Computed values

[DD-RSH-CAM+SOC] pyrochlore Lu2Ti2O7 [Fd-3m], under biaxial strain of +1% in the (001) plane: computed smallest direct gap = 5.408 eV
[DFT-HSE06] Cu3N [Pm-3m], uniaxially strained by +3% along [111], zero transverse strain: computed smallest direct gap = 1.696 eV, energy relative to the unstrained cell = 5.490 meV/atom, uniaxial stress, positive in tension = 4.134 GPa [experiment: Cu3N (Pm-3m): smallest direct gap 2.15 eV (film, deposited in pure N2 at 5.0 Pa, Tauc plot)]
[HISS] AuCuAl2Te4 [I-42m]: computed smallest direct gap = 1.666 eV, hole mass (harmonic mean over directions) = 0.269 m_e
[DFT-PBEsol] LiVF6 [C2/m], -1.2% [001] uniaxial strain: computed smallest direct gap = 3.118 eV
[DFT-HSE06] c-BAs, under biaxial strain of +1% in the (110) plane: computed smallest direct gap = 3.935 eV, energy relative to the unstrained cell = 3.114 meV/atom, mean in-plane stress, positive in tension = 3.699 GPa [experiment: unstrained BAs (F-43m): smallest direct gap 4.12 eV (298 K, ellipsometry)]
[HSE12s] SrPdF6 [Fm-3m]: computed smallest direct gap = 5.333 eV
[r²SCAN+D3(BJ)] RbAg3Se2 [P-3m1], on the lattice of CsAg3Se2: computed smallest direct gap = 2.360 eV
[mBJ] MgGe2I6 [C2/m]: computed smallest direct gap = 2.771 eV
[evGW0@r²SCAN] ordered CdSe0.125Te0.875 [P-42m]: computed smallest direct gap = 1.661 eV
[WC] B2NP [I-42d], uniaxially strained by +2% along [100], zero transverse strain: computed smallest direct gap = 2.135 eV
[DFT-PBEsol] KInF2Cl2 [P4/mmm]: computed smallest direct gap = 3.444 eV
[DFT-HSE06] GeSi2 [I4_1/amd], +2% [100] uniaxial strain: computed smallest direct gap = 0.896 eV
[r²SCAN+D3(BJ)] GaBNP [P3m1]: computed smallest direct gap = 0.767 eV
[DFT-HSE06] ScSF [Pnma]: computed smallest direct gap = 3.273 eV
[B3LYP+SOC] CdO [R3m], +2% [0001] uniaxial strain: computed smallest direct gap = 1.332 eV, energy relative to the unstrained cell = 1.811 meV/atom, uniaxial stress, positive in tension = 1.777 GPa [experiment: unstrained CdO (Fm-3m): smallest direct gap 2.28 eV (100 K, thermoreflectance)]
[DD-PBE0] RbCsSc2Se4 [P-6m2]: computed smallest direct gap = 3.182 eV
[HLE17] NaCu3Se2 [P-3m1]: computed smallest direct gap = 2.533 eV
[HSE06@PBE] ordered Cd0.5Hg0.5S [P3m1], under biaxial strain of +2.4% in the (0001) plane: computed smallest direct gap = 1.109 eV
[DFT-HSE06] MgCd2SeSTe [Cm], +2% biaxial strain in the (001) plane: computed smallest direct gap = 1.946 eV, energy relative to the unstrained cell = 4.165 meV/atom, mean in-plane stress, positive in tension = 1.150 GPa
[GW (G₀W₀@r²SCAN)] ordered Hg0.4Zn0.6S0.2Se0.8 [R3m], under biaxial strain of +1.2% in the (11-20) plane: computed smallest direct gap = 0.599 eV
[SCAN] ordered In0.5Al0.5P0.5As0.5 [P-4m2], at the lattice parameters of InAlPSb: computed smallest direct gap = 0.674 eV
[DFT-HSE06] PbSiN2 [I-42d], on the lattice of CaSiN2: computed smallest direct gap = 1.580 eV
[TASK] Ga3AlP3N [Amm2]: computed smallest direct gap = 0.384 eV
[revTPSS] half-Heusler ZrRuTe, +2.4% [111] uniaxial strain: computed smallest direct gap = 1.120 eV
[DD-RSH-CAM+SOC] Ba3P2O2Se6 [P-3m1], +1.5% biaxial (0001) strain at constant perpendicular cell length: computed smallest direct gap = 2.696 eV
[DFT-HSE06] Cd2Zn4S2TeSe3 [C2]: computed smallest direct gap = 1.934 eV
[GW (G₀W₀@PBE)] LaAuSO2 [P2_1], under biaxial strain of -3.6% in the (001) plane: computed smallest direct gap = 2.870 eV
[TASK] MgTiN2 [Pnma]: computed smallest direct gap = 1.239 eV
[evGW@r²SCAN] MgCd2S2Te [P3m1]: computed smallest direct gap = 1.370 eV
[DFT-HSE06] stannite Cu2HgGeS4, uniaxially strained by -2.25% along [110], zero transverse strain: computed smallest direct gap = 1.262 eV, energy relative to the unstrained cell = 4.131 meV/atom, uniaxial stress, positive in tension = -2.943 GPa [experiment: unstrained Cu2HgGeS4 (high-temperature orthorhombic, Pmn21): band gap 1.6 eV]
[SCAN0] ordered InP0.2As0.4Sb0.4 [Imm2], sheared by +3.6% between the [100] and [001] axes (remark: doubtful: the step to a band edge, which was taken from another method's bands, may not hold here): computed smallest direct gap = 0.786 eV
[DFT-HSE06] CaZrN2 [R-3m]: computed smallest direct gap = 2.159 eV